MgGeP2 [I-42d]
functional: HSE06+D3
formation energy: -0.37 eV/atom

Cs$_{2}$MgSnTe$_{4}$ [#121]
functional: r2SCAN+rVV10
κ$_{lat}$ along the a axis at 300 K from the phonon Boltzmann equation in r2SCAN: 0.77 W/m-K
lattice thermal conductivity along the b axis at 300 K (BTE, r2SCAN): 0.77 W/m-K
r2SCAN BTE lattice thermal conductivity along c at 300 K: 1.52 W/m-K
phonon mean free path at 50% cumulative lattice thermal conductivity at 300 K (BTE, r2SCAN): 13.4 nm
Tr(κ$_{L}$)/3 of the isotopically pure material at 300 K (BTE, r2SCAN functional): 1.04 W/m-K
r2SCAN BTE 4ph share of heat-carrying phonon scattering at T = 300 K: 9.9 %

K$_{2}$SnP$_{2}$ [#72]
functional: HSE06
calculated band gap E$_{g}$: 2.16 eV

MgMo$_{2}$O$_{4}$ [#227]
functional: HSE06
magnetization M: 0.00 μ_B/atom

NbVCr (031) [#74]
functional: r2SCAN
surface energy per unit area: 2.93 J/m2

FeB-type HfSi
functional: r2SCAN
energy width of the hyperbolic regime: 0.00 eV
CIE 1976 a,b chroma: 6
lightness in CIE L*a*b* colour space: 76
color coordinate a*: 2
color coordinate b*: 6
smallest principal plasma frequency ħω_p: 2.93 eV

In$_{3}$Se$_{4}$ [#166]
functional: r2SCAN
crystal density: 6.00 g/cc
ΔE vs. competing phases: 37 meV/atom
cohesive energy: 3.12 eV/atom
DOS at E$_{F}$: 0.14 per eV per atom

Fe$_{7}$Pt$_{6}$ (01$\bar{1}$8) [#166]
functional: r2SCAN
surface energy per unit area: 2.01 J/m2

Mg$_{2}$Ni$_{2}$Ga [#15]
functional: r2SCAN
formation energy: -0.28 eV/atom

HfZrTi$_{2}$Sb$_{2}$ [#107]
functional: PBEsol
formation energy: -0.63 eV/atom

SO$_{2}$ [#41]
functional: r2SCAN+rVV10
volume: 17.0 Å^3/atom
lab value: volume = 18.45 Å³/atom (143 K, diffraction)

Hf$_{3}$SiO$_{8}$ [#215]
functional: HSE06
calculated smallest direct gap: 6.10 eV
bandgap calculated with spin–orbit coupling (SOC): 6.06 eV

Y$_{2}$AuSi$_{3}$ [#70]
functional: r2SCAN
formation energy: -0.85 eV/atom

In$_{3}$TeSe$_{3}$ [#148]
functional: r2SCAN+rVV10
modulus of rigidity: 15 GPa
elastic modulus: 40 GPa

monazite-type LaAsO$_{4}$
functional: G₀W₀@r2SCAN (with r2SCAN's spin-orbit coupling added)
calculated spin-orbit-corrected G0W0 minimum direct gap: 7.44 eV
calculated energy difference between the lowest direct and fundamental quasiparticle gaps (G₀W₀ including spin–orbit coupling): 0.12 eV

wolframite InNbO$_{4}$, gap: HSE06, wavelength: 589, thickness: 500
functional: r2SCAN with independent particles and HSE06's gap
polarization anisotropy of the absorption onset: 0.10 eV
abs. coeff. (589 nm): 0.00 per μm
maximum theoretical power conversion efficiency (PCE) of a solar absorber layer 500 nm thick: 0.0 %
independent-particle electronic dielectric constant: 4.54
V-number: 29.9

Y$_{2}$FeCrO$_{6}$ (21$\bar{1}$) [#14]
functional: r2SCAN+U
E$_{vac}$ − E$_{VBM}$: 5.67 eV

CsAlTiO$_{4}$ (101) [#44]
functional: r2SCAN
remark: perhaps lowered by a distortion
surface energy per unit area: 1.04 J/m2

SnLaSbO₆ [P312, trigonal], start: r²SCAN
functional: G₀W₀@r2SCAN
min. E$_{g}$^dir (G0W0, r2SCAN start): 5.91 eV
E$_{g}$,dir − E$_{g}$ (G0W0 on r2SCAN): 0.15 eV

ZnAl$_{2}$GeN$_{4}$ [#31]
functional: HSE06
calculated smallest direct gap: 4.42 eV
bandgap calculated with spin–orbit coupling (SOC): 4.42 eV

Zr$_{3}$Rh$_{3}$Ga [#63]
functional: isotropic Eliashberg theory in r2SCAN
superconducting critical temperature T$_{c}$ from the isotropic Eliashberg equations: 2.1 K

RbNbO(P$_{2}$O$_{7}$) [#14]
functional: r2SCAN
low-frequency dielectric constant: 7.7

Re₂ThSiC [Cmcm, orthorhombic]
functional: r2SCAN
magnetization M: 0.00 μ_B/atom

AgCdAlTe$_{3}$ [#8]
functional: r2SCAN
crystal density: 5.41 g/cc
ΔE vs. competing phases: 19 meV/atom
cohesive energy: 2.85 eV/atom